Computed values

SrPbTi2O6 (I-42m) (on the lattice of SrPbSn2O6) was studied in r2SCAN+rVV10, where its computed smallest direct gap equals 2.008 eV.
Within GGA-PBE, BaSrHf2O6 (Cmmm) is found to have a computed smallest direct gap of 3.822 eV.
Within GGA-PBE, ZrGe3O8 (Cmmm, orthorhombic) is found to have a computed smallest direct gap of 1.590 eV.
Sc2AlN3 (P-3m1, trigonal) (under uniaxial strain of +0.8% in the [0001] direction) was studied in PBEsol0, where its computed smallest direct gap equals 3.709 eV.
m-hafnium oxide (under uniaxial strain of +2.4% in the [010] direction) was studied in HSE06+D3(BJ), where its computed smallest direct gap equals 5.742 eV. In the lab, unstrained HfO2 (monoclinic, P21/c) shows a smallest direct gap of 5.61 eV (powder, 300 K, diffuse reflectance).
Within GGA-PBE, HfZrO4 (Pc) (+2.4% uniaxial strain along [010], other dimensions held) is found to have a computed smallest direct gap of 4.258 eV.
Within r2SCAN meta-GGA, InAl2GaP3Sb (P1) is found to have a computed smallest direct gap of 1.067 eV.
Within GGA-PBE, ordered SrZr0.25Ti0.75O3 (Pmmm, orthorhombic) is found to have a computed smallest direct gap of 2.107 eV.
Within GGA-PBEsol, Pb2AlTaO6 (P4/mmm, tetragonal) is found to have a computed smallest direct gap of 1.465 eV.
Within HSE06@PBE, zinc silicon nitride (P3m1, trigonal) is found to have a computed smallest direct gap of 2.229 eV.
CaMg2Bi2 (P-3m1, trigonal) was studied in WC, where its computed smallest direct gap equals 0.592 eV.
Li2GeWO6 (P4/m, tetragonal) was studied in GGA-PBE, where its computed smallest direct gap equals 2.254 eV.